DFT results

[r²SCAN] Pt₃Ni₅ (#166): largest site-resolved magnetic moment = 0.97 Bohr magnetons, μ0M = 0.57 T, absolute DOS spin polarization at EF = 48 %, ferromagnetic stabilization energy relative to the lowest competing magnetic order = 80 meV per magnetic atom
[r²SCAN] Co₂MgSc₂ (#127): largest site-resolved magnetic moment = 1.40 Bohr magnetons, μ0M = 0.22 T, absolute DOS spin polarization at EF = 12 %, ferromagnetic stabilization energy relative to the lowest competing magnetic order = 11 meV per magnetic atom
[r²SCAN] RuMo₂B₂ (#127): largest site-resolved magnetic moment = 0.73 Bohr magnetons, μ0M = 0.27 T, absolute DOS spin polarization at EF = 21 %, ferromagnetic stabilization energy relative to the lowest competing magnetic order = 15 meV per magnetic atom
[r2SCAN+rVV10] FeRb₈Sb₇S₁₆ (#5) (remark: the magnetic order is undecided): largest site-resolved magnetic moment = 3.61 Bohr magnetons, μ0M = 0.06 T, ferromagnetic stabilization energy relative to the lowest competing magnetic order = 0.0 meV per magnetic atom
[r2SCAN+rVV10] Mo₈RuS₁₅ (#8): largest site-resolved magnetic moment = 1.74 Bohr magnetons, μ0M = 0.00 T, ferromagnetic stabilization energy relative to the lowest competing magnetic order = -13 meV per magnetic atom
[r2SCAN+rVV10] Ca2BiRu2O7 (Cmc21) (remark: the magnetic order is undecided): largest site-resolved magnetic moment = 0.84 Bohr magnetons, μ0M = 0.00 T, absolute DOS spin polarization at EF = 0.00 %, ferromagnetic stabilization energy relative to the lowest competing magnetic order = -2 meV per magnetic atom
[r²SCAN] AlMn₂O₆ (#65): largest site-resolved magnetic moment = 2.36 Bohr magnetons, μ0M = 0.29 T, absolute DOS spin polarization at EF = 95 %, ferromagnetic stabilization energy relative to the lowest competing magnetic order = -26 meV per magnetic atom
[r²SCAN] Ba2LaCeTi2N6 (P21) (remark: the magnetic order is undecided): largest site-resolved magnetic moment = 0.89 Bohr magnetons, μ0M = 0.06 T, ferromagnetic stabilization energy relative to the lowest competing magnetic order = -1 meV per magnetic atom
[r²SCAN] Pt₂Ni₃ (#166): largest site-resolved magnetic moment = 1.02 Bohr magnetons, μ0M = 0.00 T, absolute DOS spin polarization at EF = 0.00 %, ferromagnetic stabilization energy relative to the lowest competing magnetic order = -9 meV per magnetic atom
[r²SCAN] MnLaSb₂ (#129) (remark: the magnetic order is undecided): largest site-resolved magnetic moment = 4.17 Bohr magnetons, μ0M = 0.00 T, absolute DOS spin polarization at EF = 0.00 %, ferromagnetic stabilization energy relative to the lowest competing magnetic order = -1 meV per magnetic atom
[r²SCAN] Ce3BiGe4O16 (C222) (remark: the magnetic order is undecided): largest site-resolved magnetic moment = 0.13 Bohr magnetons, μ0M = 0.04 T
[r2SCAN+U+rVV10] (H3O)PbFe5(HSO4)6(SO4)6 (P1) (remark: the magnetic order is undecided): largest site-resolved magnetic moment = 4.06 Bohr magnetons
[r2SCAN+rVV10] TcSi₇Se₈S₇F (#1): largest site-resolved magnetic moment = 2.52 Bohr magnetons, μ0M = 0.08 T
[r²SCAN] Ni17O16 (R3m): largest site-resolved magnetic moment = 1.60 Bohr magnetons, μ0M = 0.00 T, ferromagnetic stabilization energy relative to the lowest competing magnetic order = -113 meV per magnetic atom
[HSE] ilmenite TiNiO₃ (#148): largest site-resolved magnetic moment = 1.71 Bohr magnetons, μ0M = 0.00 T, ferromagnetic stabilization energy relative to the lowest competing magnetic order = -2 meV per magnetic atom; vs observed: ordered moment = 2.25 μB (powder, for Ni, neutron diffraction), saturation moment per atom = 0.446 μB (in a saturating field, 1.5 K, pulsed-field magnetisation)
[r²SCAN] Ni6RuZn (I41/amd): largest site-resolved magnetic moment = 0.37 Bohr magnetons, μ0M = 0.27 T, absolute DOS spin polarization at EF = 36 %, ferromagnetic stabilization energy relative to the lowest competing magnetic order = 9 meV per magnetic atom
[r²SCAN] Ga₇TcSi₇O₂₈P (#1) (remark: the magnetic order is undecided): largest site-resolved magnetic moment = 3.20 Bohr magnetons, μ0M = 0.12 T, ferromagnetic stabilization energy relative to the lowest competing magnetic order = -1 meV per magnetic atom
[r2SCAN+D4] TaCu₂S₄ (#121) (remark: the magnetic order is undecided): largest site-resolved magnetic moment = 0.16 Bohr magnetons, μ0M = 0.00 T, absolute DOS spin polarization at EF = 0.00 %, ferromagnetic stabilization energy relative to the lowest competing magnetic order = -3 meV per magnetic atom
[r²SCAN] Sn₁₁Pd₁₂TiLa₁₂ (#38) (remark: the magnetic order is undecided): largest site-resolved magnetic moment = 1.34 Bohr magnetons, μ0M = 0.00 T, absolute DOS spin polarization at EF = 0.00 %, ferromagnetic stabilization energy relative to the lowest competing magnetic order = -1 meV per magnetic atom
[r²SCAN] Ti3CuC2 (P63/mmc) (remark: the magnetic order is undecided): largest site-resolved magnetic moment = 0.10 Bohr magnetons, μ0M = 0.10 T, absolute DOS spin polarization at EF = 35 %, ferromagnetic stabilization energy relative to the lowest competing magnetic order = 3 meV per magnetic atom
[r²SCAN] CoSc9Al2Ta3Nb9O48 (P1) (remark: the magnetic order is undecided): largest site-resolved magnetic moment = 2.89 Bohr magnetons, μ0M = 0.06 T, ferromagnetic stabilization energy relative to the lowest competing magnetic order = -1 meV per magnetic atom
[r²SCAN] Li5V12O30 (P2/m) (remark: the magnetic order is undecided): largest site-resolved magnetic moment = 0.52 Bohr magnetons, μ0M = 0.09 T, absolute DOS spin polarization at EF = 82 %, ferromagnetic stabilization energy relative to the lowest competing magnetic order = 0.0 meV per magnetic atom
[r²SCAN] Cu3HfTa3O12 (R3c): largest site-resolved magnetic moment = 0.49 Bohr magnetons, μ0M = 0.11 T, absolute DOS spin polarization at EF = 100 %, ferromagnetic stabilization energy relative to the lowest competing magnetic order = 13 meV per magnetic atom
[r²SCAN] KFe8Sc15S32 (R-3m) (remark: the magnetic order is undecided): largest site-resolved magnetic moment = 3.44 Bohr magnetons, μ0M = 0.00 T, ferromagnetic stabilization energy relative to the lowest competing magnetic order = -22 meV per magnetic atom
[r²SCAN] MnO₂ (#61): largest site-resolved magnetic moment = 2.38 Bohr magnetons, μ0M = 0.00 T, ferromagnetic stabilization energy relative to the lowest competing magnetic order = -50 meV per magnetic atom; vs observed: MnO2 (rutile, P42/mnm): ordered moment = 2.34 μB (for Mn, neutron scattering)
[r²SCAN] Al₅Cu₂Mn₉ (#123) (remark: the magnetic order is undecided): largest site-resolved magnetic moment = 3.74 Bohr magnetons, μ0M = 0.00 T, absolute DOS spin polarization at EF = 0.00 %
[r²SCAN] HfSc₃B₆ (#38): largest site-resolved magnetic moment = 0.19 Bohr magnetons, μ0M = 0.00 T, absolute DOS spin polarization at EF = 0.00 %, ferromagnetic stabilization energy relative to the lowest competing magnetic order = -4 meV per magnetic atom
[r²SCAN] Ti₅Fe₂MgLi₂N₁₀ (#8): largest site-resolved magnetic moment = 3.62 Bohr magnetons, μ0M = 0.00 T, absolute DOS spin polarization at EF = 0.00 %, ferromagnetic stabilization energy relative to the lowest competing magnetic order = -67 meV per magnetic atom
[r²SCAN] ZnY₃ (#62): largest site-resolved magnetic moment = 0.13 Bohr magnetons, μ0M = 0.10 T, absolute DOS spin polarization at EF = 62 %, ferromagnetic stabilization energy relative to the lowest competing magnetic order = 19 meV per magnetic atom
[r2SCAN+D4] Nb₄Ti₂N₃Cl₅F (#8) (remark: the magnetic order is undecided): largest site-resolved magnetic moment = 0.24 Bohr magnetons, μ0M = 0.03 T, absolute DOS spin polarization at EF = 2 %, ferromagnetic stabilization energy relative to the lowest competing magnetic order = 0.0 meV per magnetic atom
[r²SCAN] MnSi (#62): largest site-resolved magnetic moment = 2.61 Bohr magnetons, μ0M = 0.00 T, absolute DOS spin polarization at EF = 0.00 %; vs observed: MnSi (B20, P213): ordered moment = 0.4 μB (for Mn, approximate, helical ordered state), saturation magnetisation = 0.205 T (bulk)
[r²SCAN] RuNbO4 (Pbcn): largest site-resolved magnetic moment = 0.63 Bohr magnetons, μ0M = 0.00 T, ferromagnetic stabilization energy relative to the lowest competing magnetic order = -6 meV per magnetic atom